Compound & Space group & Case & Theory & Volume per atom [Å³ per atom] & lab value \\
\hline
LiBa2Cd2Bi4 & Cmce & - & r²SCAN+rVV10 & 31 & - \\
Sc5Ni2Te2 & Cmcm & - & DFT-PBE & 21 & - \\
CrVAs2O6 & P-31c & - & r²SCAN+rVV10 & 13 & - \\
Ag3GeO4 & P-43n & - & DFT-r2SCAN & 14 & - \\
anyuiite (AuPb2) & - & - & DFT-r2SCAN & 26 & volume = 25.13 Å³/atom (diffraction) \\
LiBaAs & P-6m2 & - & r²SCAN+rVV10 & 27 & - \\
Ba2Zn2Sb3As & I4mm & - & r²SCAN+rVV10 & 28 & - \\
TlCaHfF7 & Cmcm & - & DFT-r2SCAN & 16 & - \\
KTl8InS6 & I4/m & - & r²SCAN+rVV10 & 27 & - \\
CeCu3Cr4O12 & Im-3 & - & r²SCAN+U & 10 & - \\
Co3V2O8 & C2/m & - & r²SCAN+U & 12 & Co3V2O8 (Cmce): volume = 11.07 Å³/atom (diffraction) \\
B2 ZrCo & Pm-3m & no spin & DFT-r2SCAN & 16 & ZrCo (Pm-3m): volume = 16.29 Å³/atom (diffraction) \\
Cr2SbO6 & P-31c & - & DFT-PBE & 10 & - \\
Rb2NaGaP2 & Ibam & - & r²SCAN+rVV10 & 27 & - \\
MgTa2O4 & Pnnm & - & DFT-r2SCAN & 11 & - \\
BaPb2F6 & P3 & no spin & PBE0 & 17 & - \\
UO3 & Pnma & - & DFT-r2SCAN & 18 & UO3 (Pm-3m): volume = 17.82 Å³/atom (diffraction) \\
NdPdAg4As2 & P2_1/m & no spin & DFT-r2SCAN & 19 & - \\
V3MoC4 & Pm-3m & - & DFT-r2SCAN & 9 & - \\
AgI & P3m1 & - & HSEsol & 34 & AgI (P6mm): volume = 34.45 Å³/atom (diffraction) \\
BiGa(BO3)2 & C2 & - & DFT-HSE06 & 15 & - \\
RbCoMn2O4 & I-4 & - & DFT-r2SCAN & 14 & - \\
YMoC2 & Pnma & - & DFT-r2SCAN & 13 & - \\
NbSiBr8 & P-1 & no spin & r²SCAN+rVV10 & 34 & - \\